Simulation summary

Experiment gives Nb1 S2 (phase not stated) a formation enthalpy of -356 kJ/mol, or -1.23 eV/atom (298.15 K). Within r²SCAN-L, Nb1 S2 (R-3m, No. 166) (remark: doubtful: it includes the strain energy of another functional's geometry) is found to have a heat of formation of -1.16 eV atom⁻¹. B2 PdAl (Pm-3m, No. 221) was studied in r2SCAN, where its density of states within about 0.4 eV of the Fermi energy equals 0.302 states/eV per atom, its G_VRH equals 58.74 GPa, its modulus of elasticity (Hill average) equals 158.1 GPa, its elastic tensor component C11 equals 210.9 GPa, its elastic tensor component C12 equals 150.3 GPa and its elastic tensor component C44 equals 91.34 GPa. Ge1 Pt2 Sr1 (R-3m, No. 166) was studied in PET-OMat-S (machine-learned potential), where its G_VRH equals 27.85 GPa, its modulus of elasticity (Hill average) equals 74.53 GPa, its elastic tensor component C11 equals 152.9 GPa, its elastic tensor component C12 equals 87.55 GPa, its elastic tensor component C13 equals 34.26 GPa and its elastic tensor component C33 equals 104.5 GPa. Within r2SCAN, ordered AlAs0.5P0.5 (P-6m2, No. 187) (3 + 3 superlattice) is found to have a V/N of 17.0 Å³/atom. I2 Pb3 S2 (C2/m, No. 12) was studied in TASK, where its computed band gap equals 2.59 eV. A sheet of SiP (two layers, turned 180°, P over Si) was studied in LDA, where its electron affinity (EA) equals 4.83 eV. B3 Nb2 (Cmcm, No. 63) was studied in LAK, where its density of states within about 0.4 eV of the Fermi energy equals 0.271 states/eV per atom. Within HSE06, Ag2 Al1 Ga1 S4 (P2221, No. 17) (2 + 2 superlattice) is found to have a heat of formation of -0.76 eV atom⁻¹. Ag1 Au1 O2 (P2/m, No. 10) (1 + 1 superlattice) was studied in HSE06+D3(BJ), where its strong-absorption edge at α = 10 × 10⁴ cm⁻¹ equals 1.077 eV, its R at 589 nm equals 35.00 %, its refractive index n (λ = 589 nm) equals 3.505, its imaginary refractive index (589 nm) equals 1.129, its refractive index n (λ = 193 nm) equals 1.813 and its imaginary refractive index (193 nm) equals 1.316. Within SevenNet-l3i5 (machine-learned potential), Ga2 Nd1 Sb1 (P4/mmm, No. 123) is found to have a heat of formation of -0.54 eV atom⁻¹. C1 N1 O2 Ti4 (P4/mmm, No. 123) (1 + 1 superlattice) was studied in SevenNet-0 (machine-learned potential), where its V/N equals 9.7 Å³/atom. Ir1 Se1 Sn1 (P21/c, No. 14) was studied in M08-HX, where its computed band gap equals 3.02 eV. Br3 Cs2 I3 Mo1 (P-3m1, No. 164) (2 + 2 superlattice) was studied in r2SCAN, where its heat of formation equals -1.30 eV atom⁻¹. Hf1 Mn2 Ta1 (P4/mmm, No. 123) was studied in LDA, where its total magnetic moment per atom equals 0.00 Bohr magnetons per atom. Within PBEsol, Ag1 Au8 In1 La2 (P-4m2, No. 115) (1 + 1 superlattice) is found to have a B_0 of 121 GPa. Within r2SCAN, Ag1 Cu4 Ni1 (Amm2, No. 38) is found to have a V/N of 12.3 Å³/atom. BSi2As (I-42d) was studied in PBEsol, where its heat of formation equals -0.06 eV atom⁻¹. Within r2SCAN, C3 N6 Sc2 (C2/m, No. 12) is found to have a hole effective mass (harmonic mean over directions) of 1.216 m_e and a median photon energy of the optical transitions of 5.907 eV. In experiments on VPd2 (Immm), the volume is 14.18 Å³/atom (diffraction). VPd2 (Immm) was studied in HSEsol+SOC, where its V/N equals 13.6 Å³/atom. Within r2SCAN, Co1 Fe1 Ga1 Mn1 (I-4m2, No. 119) (3 + 3 superlattice) is found to have a calculated density of 8.005 g/cm3, an average distance from each atom to its closest neighbor of 2.516 Å, a lattice constant a of 4.207 Å, a c of 16.84 Å, a mean Mn–neighbor distance (8 nearest neighbors) of 2.553 Å and a mean Fe–neighbor distance (8 nearest neighbors) of 2.505 Å. Cd1 Hf1 Pd2 (Fm-3m, No. 225) was studied in PET-MAD-S 1.6 (machine-learned potential), where its heat of formation equals -0.61 eV atom⁻¹. LaGaSe2 (Pmn21) was studied in r2SCAN, where its V/N equals 25.0 Å³/atom. Ag1 Au1 Ti2 (P2/m, No. 10) (4 + 4 superlattice) was studied in r2SCAN, where its V/N equals 17.0 Å³/atom. Au1 Ni2 Pd2 (Pmmm, No. 47) (1 + 1 superlattice) was studied in MACE-MPA-0 (machine-learned potential), where its B_0 equals 155 GPa.